How well do first-principles methods describe NdSBr (P21/c)?

Density. Experiment gives 5.1 g/cm³ (monoclinic, X-ray density). Calculations give 5.06 g/cm³ with r²SCAN+rVV10, 4.86 g/cm³ with PBE, 4.96 g/cm³ with r2SCAN, 5.273 g/cm³ with PBEsol and 5.01 g/cm³ with r²SCAN+D4.

Volume. Measurements give 27.81 Å³/atom (diffraction). Calculations give 28.89 Å³/atom with MACE-MPA-0 (machine-learned potential), 28.33 Å³/atom with r²SCAN+D4, 29.16 Å³/atom with PBE, 28.61 Å³/atom with r2SCAN, 28.03 Å³/atom with r²SCAN+rVV10 and 26.9 Å³/atom with PBEsol.